## tetragonal Au2Ag3Cu3 (P4mm), substitutional Cd impurity at the Au site (next to 4 Ag and 8 Cu), 1 out of 8
PBEsol results
lattice constant a: 3.943 Å
lattice constant c: 7.656 Å
mean distance from the doped site to its 12 nearest neighbours: 2.756 Å
change in volume per atom: 0.539 %

## Pd2Pt2GeSi3 (Pm)
PBEsol results
density of states within about 0.4 eV of the Fermi level: 0.258 states/eV per atom
energy of mixing from Pt4GeSi3 and Pd4GeSi3 in the Pm structure: -7.998 meV/atom

## orthorhombic FeNiB2 (Pmn21), (010) surface plane, film thickness 15.6 Å
PBE results
remark: doubtful
work function: 4.45 eV

## rhombohedral Na2TaNbO6 (R3)
revPBE results
mean electron effective mass: 0.74 electron masses

## tetragonal KCdSb (P4/nmm), neutral Cd monovacancy, 24-atom supercell, referenced to the pure elements
PBEsol results
formation energy: 1.25 eV

## B2 RhIn, (110) surface plane, film thickness 11.3 Å
PBEsol results
calculated band gap: 0.00 eV

## Mg3CdO4 (P-43m)
PBE+D3(BJ) results
volume: 12.9 Å³ per atom

## rhombohedral Al2CS (R3m), (11-20) surface plane, film thickness 5.2 Å
PBE results
surface energy: 1.30 J/m²

## monoclinic Sn2GeSi (Cm)
LDA results
remark: doubtful: it includes the strain energy of another functional's geometry
formation energy: 0.16 eV per atom

## PtNiSi2 (Pmn21), (100) surface, 3.5 Å film
PBE results
density of states within about 0.2 eV of the Fermi level: 0.583 states/eV per atom

## rhombohedral Ni3S2 (R32), substitutional Cl impurity at the S site, 7.14% Cl doping, -3% biaxial strain in the (0001) plane
LDA results
density of states within about 0.4 eV of the Fermi level: 0.528 states/eV per atom

## orthorhombic AlGa2N3 (Fmm2), 2D sheet, layer count 3
PBEsol0 results
calculated smallest direct gap: 4.049 eV
experiment: AlGa2N3 (alloy, P63mc): band gap 4.09 eV (film, photoluminescence peak)

## rhombohedral SnBiSbS4 (R3m), 2D sheet, 1 layer thick
LDA results
cleavage energy: 0.28 J/m²

## WC-type MoC, (11-20) surface plane, film thickness 7.3 Å
PBE results
mean distance to the nearest neighbour: 2.117 Å
distance between the film's outermost nuclei: 5.639 Å
shortest distance between two atoms: 2.033 Å

## NiRu2Al3 (P-3m1)
PW91 results
remark: doubtful: it includes the strain energy of another functional's geometry
formation energy: -0.73 eV per atom

## rhombohedral AgAl3 (R-3m), (010) surface plane, film thickness 5.8 Å
PBEsol results
density of states within about 0.2 eV of the Fermi level: 0.396 states/eV per atom

## β-GaN, substitutional As impurity at the N site, 1 out of 27
PBEsol results
remark: doubtful: it includes the strain energy of another functional's geometry
substitution energy: 3.08 eV

## MgSnN2 (R3m), S substituting for N (next to 3 Mg and 1 Sn), 1 in 14
PBE+D3 results
remark: doubtful: it includes the strain energy of another functional's geometry
substitution energy: -0.98 eV

## rhombohedral InGaPAs (R3m), (11-20) surface plane, film thickness 6.2 Å
LDA results
electron affinity: 4.77 eV

## rhombohedral AuInO2 (R-3m)
AM05 results
density of states within about 0.4 eV of the Fermi level: 0.174 states/eV per atom

## trigonal ZnAl2 (P-3m1), substitutional Si impurity at the Al site (next to 12 Al), 1 out of 16
PBE+D3 results
remark: doubtful: it includes the strain energy of another functional's geometry
substitution energy: 0.27 eV

## orthorhombic PtNiAl2 (Pmn21), (100) surface plane, film thickness 8.2 Å
LDA results
work function: 4.77 eV

## monoclinic Si5C7 (Cm)
PET-MAD-S 1.6 (machine-learned potential) results
formation energy: 0.42 eV per atom

## trigonal Mg3CdZn2O6 (P3m1), substitutional Fe impurity at the Zn site (site 2 of 2), 1 out of 6
PBE results
remark: doubtful
substitution energy: 1.25 eV